crystal & space group & case & measured & theory & remark & result \\
\hline
FePd₇ & Fm3̄m & - & - & r²SCAN+rVV10 & - & net magnetization 0.8 μB/atom \\
La3YO8 & Cm & - & - & HSE06 hybrid DFT & without LO-TO splitting & ω_max(Γ) 965 cm-1 \\
TaS₂IBr & P1̄ & - & - & rVV10 & - & E_form -0.9 eV/atom \\
Ca₂AuSb & I4/mmm & - & - & HSE06 hybrid DFT & - & lattice parameter a 5.328 Å; lattice constant c 7.492 Å; volumetric mass density 6.228 g/cm^3; mean distance to the closest neighbouring atom 3.257 Å; average nearest-neighbor distance around Ca (CN = 8) 3.257 Å \\
Sr₃AsClBr₂ & P4/mmm & - & - & HSEsol & - & mean atomic volume 33 Å³/atom \\
LaIr₂Ga₂ & I4/mmm & - & - & HSE06 hybrid DFT & - & electronic density of states near the Fermi level (within about 0.2 eV) 0.365 states/eV per atom; Hill-averaged shear modulus GH 65.92 GPa; Hill Young's modulus EH 168.4 GPa; c11 226.7 GPa; c12 92.54 GPa; c13 79.26 GPa \\
Mg₄RhPd₂Au & R3̄m & - & - & r²SCAN+SOC & - & calculated band gap Eg 0.0 eV \\
BaO (barium monoxide) & P6₃/mmc & at a pressure of 2 GPa & BaO (Fm-3m) at ambient pressure: density 5.992 g/cm³ & r2SCAN meta-GGA & - & lattice parameter a 4.489 Å; lattice constant c 5.523 Å; volumetric mass density 5.284 g/cm^3; mean distance to the closest neighbouring atom 2.592 Å; shortest center-to-vertex distance in the O coordination polyhedron 2.592 Å; longest O–X distance (X = first-shell neighbor) 2.762 Å \\
HfSiO₄ (hafnium orthosilicate) & I4̄m2 & - & HfSiO4 (I41/amd): formation enthalpy -2050 kJ/mol (powder, 298 K, drop solution calorimetry) & DFT (PBEsol) & - & E_form -3.0 eV/atom \\
MgPd₂As & Fm3̄m & - & - & PET-OMAD-S (machine-learned potential) & - & lowest zone-centre optic mode frequency (negative when imaginary) 79.22 cm-1 \\
γ-titanium aluminide & - & sheared by +2.4% between the [001] and [110] axes & - & DFT-LDA & - & electronic density of states near the Fermi level (within about 0.2 eV) 0.896 states/eV per atom; ⟨vF⟩ 3.711 10⁵ m/s; strain energy 3.453 meV/atom; shear component of the stress tensor 3.019 GPa \\
ErAuCu₄ & F4̄3m & (001) in-plane biaxial strain of -1.2% & - & DFT (PBEsol) & - & electronic density of states near the Fermi level (within about 0.2 eV) 1.377 states/eV per atom; spin polarisation of the electronic states near the Fermi level -57.16 %; max. atomic spin moment ms 2.598 Bohr magnetons; strain energy 2.425 meV/atom; mean in-plane stress (negative in compression) -2.381 GPa \\
BaSrCuO₂Se & I4/mmm & (001) in-plane biaxial strain of +1.5% & - & r2SCAN meta-GGA & without LO-TO splitting & ω_max(Γ) 430 cm-1 \\
2H-cuprous aluminate & - & at a pressure of 8 GPa & - & DFT (PBEsol) & - & calculated minimum direct energy gap 2.477 eV \\
BeHgZnSe₃ & Imm2 & - & - & MS0 & - & conduction-band effective mass 0.11 m0 \\
TiZn₂ & P6̄2m & lattice parameters set to ScZn₂ values & - & HSE06 hybrid DFT & - & calculated band gap Eg 0.0 eV \\
LiNa₂SbSeS₃ & Cm & - & - & DFT (PBEsol) & - & conduction-band effective mass 0.76 m0 \\
Cd₃Pd₃Zn₂ & Immm & - & - & PET-MAD-S 1.6 (machine-learned potential) & - & Hill-averaged shear modulus GH 33.36 GPa; Hill Young's modulus EH 90.67 GPa; highest Γ-point phonon frequency of the simulation cell 190.5 cm-1; Poisson's ratio from the Hill-averaged bulk and shear moduli 0.359; longitudinal acoustic velocity (polycrystalline average) 3.890 km/s; isotropic aggregate VS 1.825 km/s \\
α-Sr₂VO₄ & I4/mmm & (001) in-plane biaxial strain of +3% & - & r2SCAN meta-GGA & doubtful & mean in-plane stress (negative in compression) 5.061 GPa \\
BeAg₂TiO₄ & I4̄2m & - & - & r2SCAN meta-GGA & - & mean atomic volume 12 Å³/atom \\
V₃RuN & Pm3̄m & - & - & PBEsol+DMFT & - & maximum dynamically screened moment of a d shell in the paramagnetic state 0.219 Bohr magnetons; highest instantaneous on-site magnetic moment of the d electrons 1.837 Bohr magnetons; QP mass enhancement 1.329 \\
SrZnO₂ (strontium zinc oxide) & Pnma & - & SrZnO2 (Pnma): band gap 3.95 eV (nanostructure, optical absorption edge) & DD-RSH-CAM & - & calculated minimum direct energy gap 5.411 eV \\
Ta₃Co & P4/mmm & - & - & SOGGA & - & lowest zone-centre optic mode frequency (negative when imaginary) 105.1 cm-1 \\
RbLiPtF₆ & P312 & - & - & r2SCAN meta-GGA & - & E_form -2.3 eV/atom \\
BaSrPdGa & R3m & at 2 GPa & - & DFT (PBEsol) & - & mean atomic volume 32 Å³/atom \\
SrLiZn₂Ga & Imm2 & - & - & DFT (PBEsol) & - & mean atomic volume 21 Å³/atom \\
TeO2 & C2 & at 6 GPa & TeO2 (P41212) at ambient pressure: volume 14.70 Å³/atom (diffraction) & DFT (PBEsol) & - & mean atomic volume 13 Å³/atom \\
In2GaAsSb2 & Cm & - & - & r2SCAN meta-GGA & - & mean atomic volume 25 Å³/atom \\
chalcopyrite silver aluminium sulfide & - & - & volume 20.80 Å³/atom (diffraction) & r2SCAN meta-GGA & - & mean atomic volume 21 Å³/atom \\
BaGa2Se4 & Cccm & - & - & DFT-LDA & - & calculated band gap Eg 1.6 eV \\
SrCo2CuO4 & P4/mmm & - & - & HSE06 hybrid DFT & doubtful: the cell isn't fully relaxed & calculated band gap Eg 1.6 eV \\
ThGeSe & I4/mmm & - & - & DFT (PBEsol) & - & electronic density of states near the Fermi level (within about 0.4 eV) 0.243 states/eV per atom; highest Γ-point phonon frequency of the simulation cell 188.7 cm-1 \\